Within DFT-PBE, LuBi2N3 in Immm is found to have a volume of 16 Å^3/atom.
cobalt distannide in I4/mcm (+1.5% (001) biaxial strain) was studied in PET-OMat-S (machine-learned potential), where its volume equals 19 Å^3/atom. When unstrained CoSn2 (I4/mcm) is measured, the volume is 18.42 Å³/atom (diffraction).
Within SevenNet-0 (machine-learned potential), Co4GeSi3 in R3 (at 16 GPa) is found to have a volume of 11 Å^3/atom.
Within PBE+D3(BJ), W4S5Se3 in Cm (Cm-ordered, unlike-pair fraction 50%) is found to have a volume of 18 Å^3/atom.
cadmium orthosilicate in I4/mmm was studied in DFT-PBE, where its volume equals 11 Å^3/atom.
Ga3PAsSb in P3m1 was studied in DFT-PBE, where its volume equals 25 Å^3/atom.
tungsten pentoxide in Cmmm (+0.5% (001) biaxial strain) was studied in optB88-vdW, where its volume equals 13 Å^3/atom.
Hg5SeTe4 in I-4 was studied in Stillinger-Weber (force field), where its volume equals 33 Å^3/atom.